Computed values

At the PBE level, SnHfGeSiO8 (space group Pmmm) shows a mass per unit volume of 6.650 g/cc, an average nearest-neighbor distance of 1.945 Å, an a-axis lattice constant of 3.022 Å, a lattice parameter b of 6.563 Å and a cell parameter along the c axis of 6.621 Å.

At the PBEsol level, TaWO3 (space group Cm, #8) shows a mass per unit volume of 12.39 g/cc, an average nearest-neighbor distance of 2.062 Å, an a-axis lattice constant of 11.81 Å, a lattice parameter b of 2.779 Å, a cell parameter along the c axis of 7.433 Å and a β (conventional cell) of 114.9 °.

At the PBE level, Cd2Hg2Mg3ZnSe8 (space group Cm, #8) shows a mass per unit volume of 5.168 g/cc, an average nearest-neighbor distance of 2.585 Å, an a-axis lattice constant of 12.09 Å, a lattice parameter b of 8.616 Å, a cell parameter along the c axis of 8.612 Å and a β (conventional cell) of 90.00 °.

According to r²SCAN, TiV2H4 (space group I4_1/a, #88) has a mass per unit volume of 4.881 g/cc, an average nearest-neighbor distance of 1.812 Å, an a-axis lattice constant of 5.186 Å, a cell parameter along the c axis of 7.782 Å and a mean separation ⟨d⟩ between titanium and its 8 closest neighbors of 1.933 Å.

At the PBEsol level, GeCSi4 (space group P-1, #2) shows a mass per unit volume of 3.268 g/cc, an average nearest-neighbor distance of 1.993 Å, an a-axis lattice constant of 6.233 Å, a lattice parameter b of 6.237 Å, a cell parameter along the c axis of 6.250 Å and a mean separation ⟨d⟩ between carbon and its 4 closest neighbors of 1.941 Å.

According to PBE, ordered MgSe0.75S0.25 (space group Pm-3m, #221) has a mass per unit volume of 3.781 g/cc, an average nearest-neighbor distance of 2.719 Å, an a-axis lattice constant of 5.438 Å, a mean separation ⟨d⟩ between sulfur and its 6 closest neighbors of 2.719 Å and a mean separation ⟨d⟩ between selenium and its 6 closest neighbors of 2.719 Å.

According to PBEsol, NaLaZn3CdP4 (space group Pm, #6) has a mass per unit volume of 4.976 g/cc, an average nearest-neighbor distance of 2.523 Å, an a-axis lattice constant of 6.908 Å, a lattice parameter b of 4.098 Å, a cell parameter along the c axis of 7.006 Å and a β (conventional cell) of 90.24 °.

At the PBEsol level, Cs4Sn3PbI12 (space group Im-3m, #229) shows a mass per unit volume of 4.592 g/cc, an average nearest-neighbor distance of 3.337 Å, an a-axis lattice constant of 12.37 Å, a mean separation ⟨d⟩ between tin and its 6 closest neighbors of 3.083 Å and a mean separation ⟨d⟩ between lead and its 6 closest neighbors of 3.123 Å.

At the r²SCAN level, SnGeSi14 (space group Cm) shows a mass per unit volume of 2.884 g/cc, an average nearest-neighbor distance of 2.364 Å, an a-axis lattice constant of 25.61 Å, a lattice parameter b of 3.902 Å, a cell parameter along the c axis of 6.764 Å and a β (conventional cell) of 95.08 °.

According to PBE+D3(BJ), Ta2Te3S (space group P3m1) has a mass per unit volume of 9.056 g/cc, an average nearest-neighbor distance of 2.685 Å, an a-axis lattice constant of 3.545 Å, a cell parameter along the c axis of 13.09 Å and a mean separation ⟨d⟩ between tellurium and its 3 closest neighbors of 2.788 Å.

According to PBEsol, HfGeSi4N8 (space group Pm, #6) has a mass per unit volume of 4.799 g/cc, an average nearest-neighbor distance of 1.763 Å, an a-axis lattice constant of 7.896 Å, a lattice parameter b of 3.012 Å, a cell parameter along the c axis of 7.927 Å and a β (conventional cell) of 119.2 °.

According to PBEsol, B4SbP3 (space group P-43m) has a mass per unit volume of 4.125 g/cc, an average nearest-neighbor distance of 2.016 Å, an a-axis lattice constant of 4.700 Å, a mean separation ⟨d⟩ between phosphorus and its 4 closest neighbors of 1.994 Å and a mean separation ⟨d⟩ between antimony and its 4 closest neighbors of 2.170 Å.

At the PBEsol level, Fe2NiPt5 (space group I4/mmm, #139) shows a mass per unit volume of 17.24 g/cc, an average nearest-neighbor distance of 2.685 Å, an a-axis lattice constant of 5.416 Å, a cell parameter along the c axis of 7.526 Å, a mean separation ⟨d⟩ between nickel and its 12 closest neighbors of 2.692 Å and a mean separation ⟨d⟩ between platinum and its 12 closest neighbors of 2.692 Å.

According to PBEsol, theta-Al2O3 (space group C2/m, #12) has a mass per unit volume of 3.593 g/cc, an average nearest-neighbor distance of 1.791 Å, an a-axis lattice constant of 11.81 Å, a lattice parameter b of 2.919 Å, a cell parameter along the c axis of 5.634 Å and a β (conventional cell) of 104.1 °. As measured, it has a density of 3600 kg/m³, or 3.6 g/cm³ (θ, approximate value) and a = 11.86, c = 5.63 Å (powder, X-ray diffraction, on the paper's own axes).

According to PBE, GaAlAsP (space group I2_12_12_1, #24) has a mass per unit volume of 3.792 g/cc, an average nearest-neighbor distance of 2.411 Å, an a-axis lattice constant of 5.623 Å, a lattice parameter b of 5.624 Å, a cell parameter along the c axis of 11.22 Å and a mean separation ⟨d⟩ between arsenic and its 4 closest neighbors of 2.475 Å.

At the PBEsol level, Rb2CdICl3 (space group Immm, #71) shows a mass per unit volume of 3.473 g/cc, an average nearest-neighbor distance of 2.797 Å, an a-axis lattice constant of 5.288 Å, a lattice parameter b of 5.748 Å, a cell parameter along the c axis of 16.26 Å and a mean shortest distance from Cl to any other atom of 2.602 Å.

According to PBEsol, Cd4HgSTe4 (space group Imm2, #44) has a mass per unit volume of 6.142 g/cc, an average nearest-neighbor distance of 2.699 Å, an a-axis lattice constant of 4.516 Å, a lattice parameter b of 22.59 Å, a cell parameter along the c axis of 6.322 Å and a mean separation ⟨d⟩ between mercury and its 4 closest neighbors of 2.726 Å.

At the PBE level, Na7LiSe4 (space group P-43m) shows a mass per unit volume of 2.599 g/cc, an average nearest-neighbor distance of 2.899 Å, an a-axis lattice constant of 6.761 Å, a mean separation ⟨d⟩ between lithium and its 4 closest neighbors of 2.841 Å and a mean separation ⟨d⟩ between sodium and its 4 closest neighbors of 2.941 Å.

According to PBE, GeSnSi2O8 (space group Pmmm, #47) has a mass per unit volume of 5.383 g/cc, an average nearest-neighbor distance of 1.847 Å, an a-axis lattice constant of 2.886 Å, a lattice parameter b of 6.297 Å, a cell parameter along the c axis of 6.374 Å and a mean separation ⟨d⟩ between silicon and its 6 closest neighbors of 1.866 Å.

According to PBE, Zr3TaSi2Ge2 (space group Fmmm, #69) has a mass per unit volume of 7.489 g/cc, an average nearest-neighbor distance of 2.718 Å, an a-axis lattice constant of 7.635 Å, a lattice parameter b of 7.741 Å, a cell parameter along the c axis of 9.846 Å and a mean separation ⟨d⟩ between zirconium and its 4 closest neighbors of 2.718 Å.

According to PBE, ordered Sn0.75Si0.25O2 (space group Pmmm, #47) has a mass per unit volume of 6.167 g/cc, an average nearest-neighbor distance of 1.969 Å, an a-axis lattice constant of 3.121 Å, a lattice parameter b of 6.588 Å, a cell parameter along the c axis of 6.708 Å and a mean separation ⟨d⟩ between tin and its 6 closest neighbors of 2.066 Å.

At the PBE level, K2H4PN (space group Pm, #6) shows a mass per unit volume of 1.397 g/cc, an average nearest-neighbor distance of 1.632 Å, an a-axis lattice constant of 5.723 Å, a lattice parameter b of 4.336 Å, a cell parameter along the c axis of 6.133 Å and a β (conventional cell) of 96.39 °.

According to PBEsol, Hf2ZrTiO8 (space group I-4, #82) has a mass per unit volume of 8.039 g/cc, an average nearest-neighbor distance of 1.972 Å, an a-axis lattice constant of 4.999 Å, a cell parameter along the c axis of 10.32 Å, a mean separation ⟨d⟩ between zirconium and its 4 closest neighbors of 2.051 Å and a mean separation ⟨d⟩ between titanium and its 4 closest neighbors of 1.854 Å.

At the PBE level, Ga4SbAs2P (space group P-42m, #111) shows a mass per unit volume of 4.931 g/cc, an average nearest-neighbor distance of 2.477 Å, an a-axis lattice constant of 5.811 Å, a cell parameter along the c axis of 5.800 Å, a mean separation ⟨d⟩ between arsenic and its 4 closest neighbors of 2.507 Å and a mean separation ⟨d⟩ between antimony and its 4 closest neighbors of 2.612 Å.